{"formula": "B2 NiTi", "xc": "DFT (PBE)", "density of electronic states g(E) within roughly 0.2 eV on either side of the Fermi level [states/eV per atom]": 1.435, "mean magnitude of the group velocity on the Fermi surface [10⁵ m/s]": 3.305}
{"formula": "scandium niobium oxide (ScNbO4)", "sg": "Cmc2_1", "xc": "DFT (PBE)", "formation energy [eV/atom]": -3.00}
{"formula": "Ag-Li-Ga compound Ag3Li3Ga2", "sg": "P-6m2", "case": "at the lattice parameters of Ag3Cu3Ga2", "xc": "DFT (PBEsol)", "average distance from each atom to its closest neighbor [Å]": 2.699, "average distance from the Li site to its 12 nearest neighbors [Å]": 2.730}
{"formula": "Ti-Pd-Cd compound TiPd2Cd", "sg": "P4/mmm", "xc": "DFT (PBE)", "average volume per atom [Å3/atom]": 17.0}
{"formula": "gallium aluminum nitride (Ga2Al3N5)", "sg": "R3m", "xc": "DFT (LDA)", "remark": "doubtful: it includes the strain energy of another functional's geometry", "formation energy [eV/atom]": -1.52}
{"formula": "cadmium mercury bromide (CdHgBr4)", "case": "sheet", "xc": "HSE06@PBE", "computed smallest valence-to-conduction band gap at the same k-point [eV]": 3.418}
{"formula": "KNbO3", "sg": "Pm-3m", "case": "+2% biaxial strain in the (001) plane, other dimensions held", "xc": "MACE-MPA-0 (machine-learned potential)", "remark": "without LO-TO splitting", "ω_max(Γ) [cm⁻¹]": 433, "expt.": "unstrained KNbO3 (cubic, Pm-3m): highest zone-centre phonon 815 cm⁻¹ (1180 K, LO3 mode, IR reflectance)"}
{"formula": "AlTi2N MAX phase", "case": "-2% (0001) biaxial strain", "xc": "PET-MAD-S 1.6 (machine-learned potential)", "average volume per atom [Å3/atom]": 12.8}
{"formula": "zinc blende SiGe", "xc": "GFN1-xTB (tight binding)", "G_Hill [GPa]": 39.33, "Hill Young's modulus EH [GPa]": 100.7, "elastic tensor component C11 [GPa]": 114.7, "elastic tensor component C12 [GPa]": 57.27, "elastic tensor component C44 [GPa]": 48.56, "Voigt-Reuss-Hill Poisson ratio ν_VRH": 0.280}
{"formula": "ruthenium cobalt nickel silicide (RuCoNi2Si8)", "sg": "Cmmm", "case": "external pressure of 4 GPa", "xc": "DFT (PBE)", "average volume per atom [Å3/atom]": 13.3}
{"formula": "Hf-Nb-Mo compound HfNbMo2", "sg": "P2/m", "xc": "vdW-DF-cx", "density of electronic states g(E) within roughly 0.2 eV on either side of the Fermi level [states/eV per atom]": 1.054, "mean magnitude of the group velocity on the Fermi surface [10⁵ m/s]": 4.368}
{"formula": "AuCu3-type In3Sc", "xc": "DFT (PBE)", "average volume per atom [Å3/atom]": 23.4, "expt.": "volume 22.18 Å³/atom (diffraction)"}
{"formula": "Pt-Cu-Al compound PtCu2Al2", "sg": "R3m", "xc": "EAM (force field)", "remark": "doubtful: it relaxed to a cell whose proportions differ from the given one's by over 8%", "frequency of the lowest Γ-point optical mode (negative values denote imaginary frequencies) [cm⁻¹]": 49.45}
{"formula": "SnSi3", "sg": "P3m1", "case": "at 3 GPa", "xc": "DFT (r2SCAN)", "remark": "doubtful: the gap is so narrow that the bands may be crossed or inverted", "computed smallest valence-to-conduction band gap at the same k-point [eV]": 0.425}
{"formula": "lithium lead oxide (Li2PbO2)", "sg": "P2_12_12_1", "xc": "MACE-MPA-0 (machine-learned potential)", "G_Hill [GPa]": 20.49, "Hill Young's modulus EH [GPa]": 49.62, "Voigt-Reuss-Hill Poisson ratio ν_VRH": 0.211, "longitudinal wave speed cL in a polycrystal [km/s]": 3.084, "aggregate shear-wave velocity VS [km/s]": 1.867, "ΘD (elastic) [K]": 253.1}
{"formula": "rutile (TiO2)", "xc": "WC", "remark": "doubtful: it includes the strain energy of another functional's geometry", "formation energy [eV/atom]": -3.09, "expt.": "formation enthalpy -944 kJ/mol, or -3.261 eV/atom (rutile, 298 K)"}
{"formula": "α-quartz SiO2", "case": "uniaxial strain ∥ [0001]: -2.4%", "xc": "DFT (PBE)", "remark": "without LO-TO splitting", "ω_max(Γ) [cm⁻¹]": 1131, "expt.": "unstrained SiO2 (P3221): highest zone-centre phonon 1157 cm⁻¹ (1.5 K, infrared reflectivity fit)"}
{"formula": "Pt-Ag-Cu compound PtAgCu", "sg": "Imm2", "case": "external pressure of 3 GPa", "xc": "rSCAN", "density of electronic states g(E) within roughly 0.2 eV on either side of the Fermi level [states/eV per atom]": 0.347, "mean magnitude of the group velocity on the Fermi surface [10⁵ m/s]": 7.632}
{"formula": "Ba2AlTaO6", "sg": "P4/mmm", "xc": "DFT (PBE)", "remark": "without LO-TO splitting", "ω_max(Γ) [cm⁻¹]": 675}
{"formula": "tin zirconium manganese oxide (Sn5ZrMn4O15)", "sg": "Cmm2", "xc": "PBE+U", "magnetic moment per atom [μB/atom]": 0.64}
{"formula": "Sc-Pd-Au-Zn compound ScPd4AuZn2", "sg": "R-3m", "xc": "SevenNet-l3i5 (machine-learned potential)", "remark": "without LO-TO splitting", "ω_max(Γ) [cm⁻¹]": 214}
{"formula": "hafnium titanium vanadium oxide (HfTi2VO8)", "sg": "Cmmm", "case": "+1.6% (010) biaxial strain", "xc": "DFT (LDA)", "magnetic moment per atom [μB/atom]": 0.08}
{"formula": "LaInSeTe", "sg": "R3m", "case": "on the lattice of LaInSTe", "xc": "HSE06@PBE", "computed smallest valence-to-conduction band gap at the same k-point [eV]": 1.635}
{"formula": "hafnium niobium tungsten nitride (HfNb2WN4)", "sg": "Pmm2", "case": "+1% (001) biaxial strain", "xc": "DFT (PBE)", "density of electronic states g(E) within roughly 0.2 eV on either side of the Fermi level [states/eV per atom]": 0.195}